Simulation summary

Q: What does HSE06+D3(BJ) give for C8H12P4 (space group P-1) (remark: doubtful)?
A: The hole effective mass (harmonic mean over directions) is 1.234 mₑ.

Task: estimate the DFT-PBEsol result for Sr2LuSbO6 (space group C2/m).
Answer: Debye temperature (elastic) 449.4 K

Q: What does LAK give for Sc2ZrPd (space group P4/mmm) (+0.5% biaxial strain in the (001) plane) (remark: doubtful: the average over energy may be far from the value at the Fermi level itself, and can even change the other way)?
A: The N(E) within ~0.2 eV of EF is 1.042 states/eV per atom.

Task: estimate the DFT-r2SCAN result for Hf3MoN3 (space group R3m) (at 1.5 GPa).
Answer: cell volume per atom 13 Å^3/atom

Task: estimate the HSE12s result for CuSn2 (space group Fm-3m).
Answer: computed band gap 0.0 eV

Q: What does PBE+U give for Cs2CaV2O7 (space group I4/mmm)?
A: The lattice parameter a is 3.887 Å and the cell parameter along the c axis is 24.60 Å.

Q: What does DFT-r2SCAN give for ordered Al0.75Ga0.25 (space group Pm-3m) (remark: doubtful)?
A: The N(E) within ~0.2 eV of EF is 0.358 states/eV per atom.

Q: What does DFT-HSE06 give for Sn2BiScSe2S3 (space group Cm) (+3.6% biaxial strain in the (001) plane)?
A: The computed band gap is 1.1 eV.

Q: What does DFT-r2SCAN give for SrPbMo2O8 (space group I-4) (+0.8% uniaxial strain along [001])?
A: The E_strain is 0.160 meV/atom and the tension-positive uniaxial stress is 0.606 GPa.

Task: estimate the rVV10 result for C10H10Br2N2Pd (space group C2/m) (-2% biaxial strain in the (100) plane) (remark: doubtful).
Answer: effective mass of electrons 1.59 mₑ

Task: estimate the DFT-r2SCAN result for face-centered cubic gold (-1.5% biaxial strain in the (111) plane).
Answer: lattice parameter a 4.119 Å, crystallographic density Dx 18.74 g/cm3, average distance from each atom to its closest neighbor 2.874 Å, shortest Au–neighbor distance in the first coordination shell 2.874 Å, maximum distance from Au to its first-shell neighbors 2.951 Å and lattice strain perpendicular to the (111) planes 2.401 %
Experiment gives unstrained Au (fcc, Fm-3m) a = 4.07 Å (298 K) and a density of 19.32 g/cm³ (273 K).

Q: What does rev-vdW-DF2 give for W2CrTe4Se2 (space group P3m1) (spins alternating (0001) planes)?
A: The cell volume per atom is 24 Å^3/atom.

Q: What does DFT-HSE06 give for Ti2Nb3Co5 (space group P4/mmm)?
A: The N(E) within ~0.2 eV of EF is 0.486 states/eV per atom.

Task: estimate the BEEF-vdW result for HfAlN (space group P4/nmm).
Answer: computed band gap 0.0 eV

Task: estimate the LAK result for Sr2HgSn (space group Pm-3m) (remark: doubtful: it includes the strain energy of another functional's geometry).
Answer: relative energy vs. Fm-3m ordering 81.78 meV/atom

Q: What does rev-vdW-DF2 give for C18H14O2S2 (space group P-1) (remark: doubtful)?
A: The hole effective mass (harmonic mean over directions) is 1.528 mₑ.

Task: estimate the MACE-MPA-0 (machine-learned potential) result for Co3Pd2Pt3 (space group P3m1).
Answer: polycrystalline shear modulus in the Voigt-Reuss-Hill approximation 69.81 GPa, Hill-averaged Young's modulus 187.7 GPa, elastic modulus C11 330.1 GPa, elastic modulus C12 169.1 GPa, elastic modulus C13 123.4 GPa and elastic modulus C33 322.7 GPa

Q: What does DFT-PBEsol give for Mn3Hg3S4Te2 (space group P3m1)?
A: The N(E) within ~0.4 eV of EF is 0.286 states/eV per atom, the spin polarization near the Fermi level is -64.09 % and the maximum atom-resolved spin moment is 4.305 Bohr magnetons.

Task: estimate the DFT-PBEsol result for strontium nitride chloride (Sr2NCl) (space group Fd-3m).
Answer: computed minimum direct energy gap 1.269 eV

Task: estimate the MACE-MPA-0 (machine-learned potential) result for In4GaB2As7 (space group Imm2).
Answer: Debye temperature (elastic) 246.1 K

Task: estimate the PBEsol+D3 result for a nanosheet of diantimony trisulfide (Sb2S3) (+0.8% uniaxial strain along a shortest lattice vector).
Answer: IP 5.5 eV

Task: estimate the GW (G₀W₀@PBEsol) result for Ga5H9 (space group I4mm).
Answer: computed band gap 4.3 eV

Task: estimate the MACE-MPA-0 (machine-learned potential) result for In5P2Bi2Sb (space group C2).
Answer: lowest q = 0 optical phonon frequency ν_opt (minus sign if imaginary) 40.90 cm⁻¹

Task: estimate the DFT-r2SCAN result for LaY5As6 (space group C2/m) (-2% biaxial strain in the (010) plane).
Answer: lattice parameter a 7.070 Å, unit cell dimension b 12.65 Å, cell parameter along the c axis 7.071 Å, crystallographic density Dx 5.753 g/cm3, average distance from each atom to its closest neighbor 2.876 Å and shortest As–neighbor distance in the first coordination shell 2.828 Å

Q: What does BEEF-vdW give for NiIr2Se4 (space group C2/m)?
A: The N(E) within ~0.2 eV of EF is 0.825 states/eV per atom.

Q: What does DFT-r2SCAN give for manganese fluorotitanate (MnTiF6) (space group R-3) (remark: doubtful)?
A: The effective mass of electrons is 4.71 mₑ.

Q: What does r2SCAN+D3(BJ) give for InGaS3 (space group Cmc2_1) (+1.2% biaxial strain in the (010) plane)?
A: The lattice parameter a is 3.808 Å, the unit cell dimension b is 19.03 Å, the cell parameter along the c axis is 6.227 Å, the crystallographic density Dx is 4.132 g/cm3, the average distance from each atom to its closest neighbor is 2.337 Å and the shortest S–neighbor distance in the first coordination shell is 2.241 Å.
In the lab, InGaS3 (Cmc21) shows a = 3.811, b = 19.06, c = 6.194 Å (on the paper's own axes).

Task: estimate the SG4 result for Sn5CdTe6 (space group C2/m) (+3% uniaxial strain along [010], other dimensions held).
Answer: E_strain 6.396 meV/atom and tension-positive uniaxial stress 2.258 GPa

Q: What does rev-vdW-DF2+SOC give for PbTi2RuO6 (space group Fm-3m) (at 8 GPa) (remark: doubtful: a missing or small moment may come from starting with too little spin, or none)?
A: The net spin moment is 0.0 μ_B/atom.

Task: estimate the PET-MAD-S 1.6 (machine-learned potential) result for RbK2Cu3As2 (space group R-3m).
Answer: lowest q = 0 optical phonon frequency ν_opt (minus sign if imaginary) 50.71 cm⁻¹

Q: What does DFT-r2SCAN give for CdMnSSe (space group Pmm2) (spins ferromagnetic)?
A: The net spin moment is 1.2 μ_B/atom.

Q: What does BLYP give for Ni3AgPb2Bi (space group Cm) (on the lattice of Ni3AgSn2Bi)?
A: The N(E) within ~0.2 eV of EF is 0.543 states/eV per atom.